Task: estimate the r²SCAN result for a (0001)-oriented surface of hexagonal intermetallic Co3Ru (P-6m2).
Answer: surface energy 2.23 J m⁻²

Task: estimate the HSE06+D3 result for In2Te3 (R-3m).
Answer: magnetic moment 0.00 μ_B/atom

Task: estimate the r2SCAN+U result for orthorhombic barium molybdenum oxide BaMo2O4 (Pnma).
Answer: magnetic moment 0.00 μ_B/atom

Task: estimate the r²SCAN result for tetragonal cesium mercury tin telluride Cs2HgSnTe4 (I-42m).
Answer: cell volume per atom 40.6 A^3/atom

Q: What does r²SCAN give for tetragonal zirconium aluminum germanide ZrAlGe2 (P4/mmm)?
A: The cell volume per atom is 17.6 A^3/atom.

Task: estimate the LDA result for orthorhombic intermetallic Li4Bi3 (Immm).
Answer: ρ 7.30 g/cm^3, energy relative to the most stable decomposition products 34 meV/atom and electronic density of states at the Fermi level N(E_F) 0.29 per eV per atom

Q: What does r²SCAN give for hexagonal silver rhodium oxide AgRhO2 (P63/mmc)?
A: The magnetic moment is 0.00 μ_B/atom.

Q: What does r²SCAN give for TlNO3-III (Pnma)?
A: The formation enthalpy is -0.59 eV atom⁻¹.
In the lab, it shows a formation enthalpy of -243.93 kJ/mol, or -0.50563 eV/atom (298 K).

Q: What does r2SCAN+U with independent particles and r2SCAN+U's gap, where absorption reaches 1 per μm give for SrLaMoTcO6 (Pc) (remark: by direct transitions alone, 0.26 eV above the indirect gap)?
A: The photon energy at which the absorption coefficient reaches 1 μm⁻¹ is 1.93 eV.

Task: estimate the r²SCAN result for LaGd4Y3O8Te2F4 (P4mm).
Answer: cell volume per atom 16.6 A^3/atom

Task: estimate the r2SCAN+D4 result for AlGeS (R-3m).
Answer: magnetic moment 0.00 μ_B/atom

Task: estimate the r2SCAN+rVV10 result for rhombohedral Bi9Sb4As3 (R-3m).
Answer: cell volume per atom 30.0 A^3/atom

Task: estimate the GGA-PBEsol result for a (114)-oriented surface of tetragonal yttrium nickel zinc silicide YNiZnSi2 (I-4m2) (spin polarization neglected).
Answer: surface energy 1.67 J m⁻²

Task: estimate the r2SCAN+rVV10 result for the (001) surface of K2Hg2CdS4 (Pbcn).
Answer: surface energy 0.42 J m⁻²

Q: What does r2SCAN+rVV10 give for SiSF8 (P21/m)?
A: The magnetic moment is 0.00 μ_B/atom.

Q: What does r²SCAN give for trigonal strontium magnesium nitride SrMg2N2 (P-3m1)?
A: The formation enthalpy is -0.87 eV atom⁻¹.

Q: What does Boltzmann equation in r2SCAN+U give for rhombohedral thallium copper oxide TlCuO (R-3c) (temperature: 300)?
A: The mean relative phonon linewidth at 300 K (r2SCAN+U) is 11.6 %.

Task: estimate the r²SCAN result for tetragonal yttrium boride YB4 (P4/mbm).
Answer: bulk modulus K 184 GPa
Measurements on YB4 (P4/mbm) find a bulk modulus of 185 GPa (powder, high-pressure X-ray diffraction).

Q: What does r²SCAN give for a (112)-oriented surface of tetragonal intermetallic Pd2CuSn (P4/mmm)?
A: The surface energy is 1.21 J m⁻².

Q: What does r2SCAN+rVV10 give for LiSi3As3 (C2/m)?
A: The cell volume per atom is 23.5 A^3/atom.

Task: estimate the vdW-DF3-opt2 result for monoclinic tin molybdenum oxide SnMo2O8 (P21/c).
Answer: formation enthalpy -1.96 eV atom⁻¹

Task: estimate the r²SCAN result for tetragonal intermetallic TiNiPd2 (P4/mmm).
Answer: cell volume per atom 13.7 A^3/atom

Task: estimate the HSE06 with spin-orbit coupling where it matters, at 300 K result for rhombohedral CaSn2(OH)6 (R-3).
Answer: hole density-of-states effective mass (HSE06) 0.88 m0

Q: What does r2SCAN+U give for Mn2O3 (R-3)?
A: The modulus of elasticity in shear is 72 GPa and the Young's modulus E is 190 GPa.